DFT results

| Formula | Space group | Functional | Remark | Result | experimental value |
|---|---|---|---|---|---|
| indium bismuthide | R$\bar{3}$m | MACE-MPA-0 (machine-learned potential) | - | incompressibility 38 GPa | - |
| Bi$_{8}$Te$_{9}$ | R$\bar{3}$m | GFN1-xTB (tight binding) | - | average volume per atom 30.8 A^3/atom | volume 34.02 Å³/atom (diffraction) |
| Rb$_{2}$NiTe$_{2}$ | Immm | PET-MAD-S 1.6 (machine-learned potential) | - | average volume per atom 33.5 A^3/atom | - |
| TiV$_{3}$O$_{8}$ | Pmmm | DFT-r2SCAN | doubtful: it includes the strain energy of another functional's geometry | energy difference ΔE with respect to the Immm ordered configuration 0.582 meV atom⁻¹ | - |